First-principles data

[r²SCAN] tetragonal Fe2B (I4/mcm): mean atomic volume = 9.1 Å³ per atom [lab value: volume 9.24 Å³/atom (diffraction)]
[HISS] cooperite (platinum monosulfide): mean atomic volume = 18.5 Å³ per atom [lab value: volume 18.36 Å³/atom (diffraction)]
[r²SCAN] NiSi (C2/m): mean atomic volume = 12.4 Å³ per atom [lab value: NiSi (Pnma): volume 12.15 Å³/atom (diffraction)]
[HSE] Nb2VMo (Fm-3m): mean atomic volume = 16.0 Å³ per atom
[r²SCAN] Cs₂FeGeTe₄ (#121): mean atomic volume = 38.1 Å³ per atom
[PET-MAD-S 1.6 (machine-learned potential)] Y₆C₃Se₂S (#12), ε_biax = +1% in the (001) plane: mean atomic volume = 20.1 Å³ per atom
[vdW-DF-cx] InGa₂AlSb₄ (#82): mean atomic volume = 31.0 Å³ per atom
[PET-MAD-S 1.6 (machine-learned potential)] BaMgAg (#129): mean atomic volume = 31.3 Å³ per atom
[r²SCAN] YSc₂Ga₂N₅ (#166): mean atomic volume = 11.2 Å³ per atom
[BEEF-vdW] Ni2CuSn (I-4m2): mean atomic volume = 13.7 Å³ per atom [lab value: Ni2CuSn (Fm-3m): volume 13.05 Å³/atom (diffraction)]
[GGA-PBEsol] CaRh₂TlSn (#107), P = 5 GPa: mean atomic volume = 20.5 Å³ per atom
[GGA-PBEsol] WNi2Al (P63/mmc): mean atomic volume = 12.7 Å³ per atom